Calculations on K2TcBr5Cl [I4mm] with r2SCAN+rVV10 yield a largest spin moment within a sphere of 2.07 μB.

With r2SCAN meta-GGA, we obtain for tetragonal Al₃PdCe a largest spin moment within a sphere of 0.91 μB. Experimentally, Al3PdCe (orthorhombic, Cmcm) has an ordered moment of 1.672 μB (single crystal, for Ce, 2.4 K, single-crystal neutron diffraction).

Calculations on NiCa₂TeO₆ [P2₁/c] with r2SCAN+U yield a largest spin moment within a sphere of 1.71 μB and a best other order less best altermagnet of -0.3 meV per magnetic atom.

With r2SCAN meta-GGA, we obtain for GaZn₂V₂ [Cmcm] a largest spin moment within a sphere of 1.24 μB.

With r2SCAN meta-GGA, we obtain for IrPdCaO₆ [P3̄1c] a largest spin moment within a sphere of 1.05 μB.

With r2SCAN+U, we obtain for NaCo(SO₄)F·2H₂O [P2₁/m] a largest spin moment within a sphere of 2.61 μB and a best other order less best altermagnet of -9.3 meV per magnetic atom.

With r2SCAN meta-GGA, we obtain for Rh₅Ca₆O₁₅ [R32] a largest spin moment within a sphere of 0.53 μB.

With r2SCAN meta-GGA, we obtain for KRe₇O₂₅P₂ [Cm] a largest spin moment within a sphere of 0.19 μB.

Calculations on MnGeO [Cm] with r2SCAN meta-GGA yield a largest spin moment within a sphere of 3.56 μB.

Calculations on Al₃Fe₄Cr [P4/mmm] with r2SCAN meta-GGA yield a largest spin moment within a sphere of 2.46 μB.

With r2SCAN meta-GGA, we obtain for Co₄GeN [C2/c] a largest spin moment within a sphere of 1.23 μB and a best other order less best altermagnet of -72 meV per magnetic atom.

With r2SCAN+U+rVV10, we obtain for MnFr₂I₄ [P2₁/m] a largest spin moment within a sphere of 4.49 μB.

Calculations on Mn6RuIr [P4/m] with r2SCAN meta-GGA yield a largest spin moment within a sphere of 3.63 μB, a mean spin splitting in the top 1 eV of filled states of 0.137 eV, a mean spin splitting in the bottom 1 eV of empty states of 0.093 eV, a largest spin polarisation of a current of 21 % and a best other order less best altermagnet of 2.1 meV per magnetic atom.

Calculations on NbVO4 [P21/c] with r2SCAN+U yield a largest spin moment within a sphere of 1.46 μB and a best other order less best altermagnet of -8.0 meV per magnetic atom.

Calculations on Sn₂CrO₅ [P1̄] with r2SCAN+U yield a largest spin moment within a sphere of 3.12 μB and a best other order less best altermagnet of -2.0 meV per magnetic atom.

With r2SCAN meta-GGA, we obtain for ZrFe₂Ge [Fm3̄m] a largest spin moment within a sphere of 2.02 μB.

Calculations on Au₆Pd₅Ni [Immm] with r2SCAN meta-GGA yield a largest spin moment within a sphere of 1.10 μB.

With r2SCAN meta-GGA, we obtain for Co₄VGe₂ [R3̄m] a largest spin moment within a sphere of 0.99 μB.

With r2SCAN+U, we obtain for MgFeF4 [C2/c] a largest spin moment within a sphere of 3.48 μB.

Calculations on AgRuP₂O₈ [C2/m] with r2SCAN meta-GGA yield a largest spin moment within a sphere of 1.29 μB.

Calculations on Mg14ZnNiO16 [Pmmm] with r2SCAN+U yield a largest spin moment within a sphere of 1.67 μB.

Calculations on NbFeO₃F [P2₁/m] with r2SCAN+U yield a largest spin moment within a sphere of 3.36 μB.

Calculations on CrCuP₂S₆ [P2₁/c] with r2SCAN+rVV10 yield a largest spin moment within a sphere of 2.76 μB and a best other order less best altermagnet of -7.6 meV per magnetic atom.

Calculations on MgTi4 [Immm] with r2SCAN meta-GGA yield a largest spin moment within a sphere of 1.07 μB.